DFT results

A neutral Si vacancy in Sn7Si (space group P3m1) (32-atom cell) was studied in r²SCAN, where its mean outward shift of the defect site's first shell of neighbours equals -0.420 Å and its largest shift of a host atom equals 1.555 Å.

Within GGA-PBE, a neutral Sb-on-Al antisite (next to 3 P and 1 Sb) in Al2PSb (space group R3m) (28-atom cell) is found to have a mean outward shift of the defect site's first shell of neighbours of 0.253 Å and a largest shift of a host atom of 0.335 Å.

Within PET-MAD-S 1.6+D3(BJ) (machine-learned potential), SbAs7S12 (space group Pm) is found to have a formation energy of -0.22 eV/atom.

Within GW (G0W0@PBE), ellisite (Tl3AsS3) (space group R3m) is found to have a theoretical band gap of 1.79 eV.

A neutral V_{N} center (site 2 of 2) in Hf₅CN₄ (space group R3̄m, rhombohedral) (30-atom supercell, referenced to the pure elements) was studied in PET-OMAD-S (machine-learned potential), where its formation energy equals 3.63 eV.

Within r²SCAN, InAlO3 (space group C2/m) is found to have a theoretical band gap of 2.60 eV.

Within HSE06@PBE, a (110)-oriented surface of 3C-silicon carbide (space group F4̄3m, cubic) (H-passivated thin film, t = 4.6 Å) is found to have an ionization energy of 5.87 eV.

Within r²SCAN, an Al_{Zn} center (site 2 of 5) in Zn₅CdO₆ (space group P3m1, trigonal) (1 out of 20) (remark: doubtful) is found to have a substitution energy of -3.22 eV.

Ni₃CoHf₂Si₄ (space group Cm, monoclinic) was studied in PET-OMat-S (machine-learned potential), where its volume equals 13.5 Å³/atom.

PdPtSi₂ (space group P2₁/m, monoclinic) was studied in rSCAN (remark: doubtful: it includes the strain energy of another functional's geometry), where its formation energy equals -0.60 eV/atom.

Within vdW-DF-cx, a (010)-oriented surface of Zn₃MgO₄ (space group Cm, monoclinic) (t_film = 4.9 Å) is found to have an electron affinity of 3.72 eV.

Within GGA-PBEsol, NiPdGeSi (space group Pm, monoclinic) is found to have a lattice constant a of 5.471 Å, a lattice constant b of 3.393 Å and a lattice constant c of 5.953 Å.

Within LDA, a sheet of beta-GaS (space group P63/mmc) (2 layers) is found to have a cleavage energy of 0.17 J/m2.

Within r2SCAN+rVV10, the (001) surface of RbSO2F (space group P21/m) (13.6 Å film) (remark: doubtful: it includes the strain energy of another functional's geometry) is found to have a surface energy of 0.18 J/m2.

In experiments on SiO2 (amorphous, fused silica), the band gap is 9.0 eV (298 K). beta-cristobalite silica (space group I4̄2d, tetragonal) was studied in GLLB-SC, where its theoretical band gap equals 10.34 eV.

Within GGA-PBEsol, a Pt_{Co} center (next to 2 Co, 4 Fe and 6 Ni) in Ni₃Co₃Fe₂ (space group P4̄m2, tetragonal) (1 out of 12) is found to have a lattice constant a of 3.523 Å, a lattice constant c of 6.936 Å, a mean distance from the doped site to its 12 nearest neighbours of 2.529 Å and a change in volume per atom of 1.679 %.

A neutral Cuᵢ center in Ga₇P₄As₂Sb (space group P1, triclinic) (28-atom supercell, referenced to the pure elements) was studied in GGA-PBEsol, where its formation energy equals 1.85 eV.

A (111) film of NiSi2 (about 9 Å thick, with Pt for the outermost Si) was studied in GGA-PBEsol, where its work function equals 5.18 eV.

Within HSE06@PBE, a (100)-oriented surface of Si₃GeSn₂ (space group Imm2, orthorhombic) (H-passivated thin film, t = 6.2 Å) is found to have an ionization energy of 4.95 eV.

When the (111) surface of SrF2 (Fm-3m) is measured, the surface energy is 0.356 J/m² (single crystal, (111) face, cleavage). Within r²SCAN, the (111) surface of cubic SrF2 (space group Fm-3m) (9.9 Å film) is found to have a surface energy of 0.44 J/m2.

Within GGA-PBEsol, a (110)-oriented surface of Al₂CuCo (space group P4/mmm, tetragonal) (t_film = 6.1 Å) (remark: doubtful) is found to have a largest spin moment on one atom of 0.202 μB.

Within r²SCAN, Ag₃Cu (space group Pm3̄m, cubic) is found to have a volume of 15.9 Å³/atom.

Within r²SCAN, SnSi₃O₈ (space group Immm, orthorhombic) is found to have a formation energy of -2.50 eV/atom.

Within LDA, Ga₄In₂AsP₅ (space group Cm, monoclinic) is found to have a hole mass (harmonic mean over directions) of 0.156 m_e.

Within LDA, a (101̄0)-oriented surface of SnGe (space group P6₃mc, hexagonal) (H-passivated thin film, t = 3.7 Å) is found to have a surface energy relative to the bulk and H2 molecules of 0.300 J/m².

Within r²SCAN, a K_{La} center (site 1 of 2) in YLa (space group P3m1, trigonal) (K doping level: 4.17%) is found to have a density of states within about 0.4 eV of the Fermi level of 1.438 states/eV per atom.

Within GGA-PBEsol, a neutral Rb-on-Cs antisite in Cs2RbI3 (space group I4/mmm) (30-atom cell) is found to have a theoretical widest gap near the Fermi level of 3.801 eV and a theoretical gap between filled and empty levels of 3.801 eV.

A neutral N vacancy in HfWCN (space group P3m1) (36-atom cell, from the pure elements) was studied in PET-OMAD-S (machine-learned potential), where its formation energy equals 3.66 eV.

In experiments on bulk PbSe (Fm-3m), the band gap is 0.27 eV (powder, diffuse reflectance). Within SCAN, a (110)-oriented surface of rock-salt lead selenide (space group Fm3̄m, cubic) (t_film = 19.8 Å) is found to have a theoretical band gap of 0.48 eV.

As measured, Ti2O3 (R-3c) has a work function of 3.9 eV (single crystal, (10-12) face, UHV cleaved). Within r²SCAN, a (0001)-oriented surface of Ti₂O₃ (titanium(III) oxide) (space group R3̄c, rhombohedral) (t_film = 9.2 Å) is found to have a work function of 3.41 eV.

Within HSE, a (112̄0)-oriented surface of Al₂AsSb (space group R3m, rhombohedral) (t_film = 6.2 Å) is found to have an ionization energy of 5.48 eV.

Within GGA-PBE, Lu substituting for Y in M'-YTaO4 (space group P2/c) (1 in 4) is found to have a lattice constant a of 5.112 Å, a lattice constant b of 5.533 Å, a lattice constant c of 5.296 Å, a mean distance from the doped site to its 8 nearest neighbours of 2.364 Å and a change in volume per atom of -0.805 %.